Calculated properties

AlAs(110) [F-43m] on top of KMgH$_3$(110) [Pm-3m] was studied in r²SCAN+rVV10 with HSE06 band edges, where its ΔE$_v$ (AlAs relative to KMgH$_3$) equals 1.66 eV and its ΔE$_c$ (AlAs relative to KMgH$_3$) equals 0.0245 eV.

Within r²SCAN+rVV10 with HSE06 band edges, Fm-3m PbSe(100) on I4/mmm Ba2ZnN2(001) is found to have a ΔE$_v$ (PbSe relative to Ba$_2$ZnN$_2$) of 0.774 eV and a ΔE$_c$ (PbSe relative to Ba$_2$ZnN$_2$) of -0.0987 eV.

Within r²SCAN+rVV10, ErMg(110) [Pm-3m] covered by Sn(110) [I4$_1$/amd], fit 2 is found to have an interfacial work of separation of 2.21 J m⁻², a shortest interfacial contact distance of 2.92 Å and a contact potential difference Φ(Sn) − Φ(ErMg) of 0.743 eV.

Within r²SCAN+rVV10, SrTiO$_3$(100) [Pm-3m] covered by NaLuS$_2$(10-14) [R-3m] is found to have an interfacial work of separation of 1.69 J m⁻², a shortest interfacial contact distance of 2.37 Å and an interfacial dipole energy of 0.457 eV.

Within r²SCAN with HSE06 band edges, the a-Al$_2$O$_3$/AlNb interface (remark: a learned potential made the glass; doubtful) is found to have a Schottky barrier height for holes of 4.55 eV.

Within DFT (r2SCAN), L12 scandium trialuminide (#221) is found to have an E$_{form}$ of -0.5 eV atom⁻¹. Experiment gives it a formation enthalpy of -0.451 eV/atom (L12 ordered cubic, 300 K).

Sr$_3$V$_2$O$_8$(0001) [R-3m] covered by CrB$_4$(001) [Pnnm] was studied in r²SCAN+rVV10, where its shortest interfacial contact distance equals 2.01 Å and its interfacial dipole energy equals 2.86 eV.

Au(111) [Fm-3m] covered by HfW$_2$(111) [Fd-3m] was studied in r²SCAN+rVV10, where its interfacial work of separation equals 4.35 J m⁻², its shortest interfacial contact distance equals 2.66 Å and its contact potential difference Φ(HfW$_2$) − Φ(Au) equals 0.0369 eV.

Tc3Sc on amorphous SiO2 was studied in DFT (r2SCAN) (remark: a learned potential made the glass), where its effective metal work function equals 3.85 eV, its vacuum work function of the separated metal slab equals 3.19 eV and its rigid work of separation equals 2.53 J m⁻².

TiSi2 on BAs(110) was studied in r²SCAN with HSE06 band edges (remark: this method failed a lab check: a barrier's change between two contacts on one III–V crystal; this method failed a lab check: a barrier's change between two nitrides or other such compounds on Si or Ge), where its Schottky barrier height for electrons equals 1.33 eV and its Schottky barrier height for holes equals 0.429 eV.

Within r²SCAN+rVV10, I4/mmm Gd2BiO2(001) on P63/mmc C(0001), fit 2 is found to have an interfacial work of separation of 1.44 J m⁻², a shortest interfacial contact distance of 2.57 Å and a contact potential difference Φ(Gd$_2$BiO$_2$) − Φ(C) of -0.456 eV.

BaMg$_2$Sb$_2$(0001) [P-3m1] covered by Ti$_3$Al(0001) [P6$_3$/mmc] was studied in r²SCAN+rVV10, where its shortest interfacial contact distance equals 2.74 Å and its interfacial dipole energy equals 1.26 eV.

Within r²SCAN+rVV10, F-43m BAs(110) on P42/m PdS(101), fit 2 is found to have an interfacial work of separation of 1.44 J m⁻², a shortest interfacial contact distance of 1.90 Å and an interfacial dipole energy of -0.420 eV.

Within an estimate of the branch point (r²SCAN+rVV10), Mg$_4$Te$_3$Se (#115) is found to have a branch-point energy E$_{BP}$ above the valence-band edge of 1.69 eV.

F-43m InAs(110) on Fm-3m MnS(100) was studied in r²SCAN+rVV10 with HSE06 band edges, where its ΔE$_v$ (InAs relative to MnS) equals 0.0369 eV and its ΔE$_c$ (InAs relative to MnS) equals -2.49 eV.

Within r²SCAN+rVV10, double-layer MoTe$_2$ is found to have an interlayer normal stiffness of 59.8 GPa/nm, a k$_s$ of 26.0 GPa/nm and a vertical distance between the layers' facing surface atoms of 3.51 Å.

double-layer ThTe$_2$ was studied in r²SCAN+rVV10, where its interlayer normal stiffness equals 38.4 GPa/nm, its k$_s$ equals 8.88 GPa/nm and its vertical distance between the layers' facing surface atoms equals 3.33 Å.

AlGaAs$_2$(100) [P-4m2] [zincblende (110)] covered by Nb(110) [Im-3m] was studied in r²SCAN+rVV10 (remark: this method failed a lab check: work of separation), where its interfacial work of separation equals 2.57 J m⁻².

Within DFT (r2SCAN), the (111) facet of Ca$_2$Au$_2$Pb (#127) is found to have a specific surface energy of 0.7 J m⁻².

Within r²SCAN+rVV10, double-layer CrGeTe$_3$ is found to have an interlayer normal stiffness of 42.6 GPa/nm, a k$_s$ of 13.2 GPa/nm and a vertical distance between the layers' facing surface atoms of 3.51 Å.

Within r²SCAN+rVV10, AlGaN$_2$(010) [Pmc2$_1$] [wurtzite (10-10)] covered by MoTe$_2$(001) [P2$_1$/m] (remark: this method failed a lab check: work of separation) is found to have an interfacial work of separation of 0.448 J m⁻².

Within r²SCAN+rVV10, C(110) [Fd-3m] covered by YZn(110) [Pm-3m] is found to have a shortest interfacial contact distance of 2.04 Å.

Within r²SCAN+rVV10, BaHBr(001) [P4/nmm] covered by Al(100) [Fm-3m] (remark: this method failed a lab check: work of separation) is found to have an interfacial work of separation of 0.260 J m⁻².

Sc$_2$Se$_3$ (scandium sesquiselenide) (#70) was studied in DFT (r2SCAN), where its G equals 35 GPa and its E equals 87 GPa.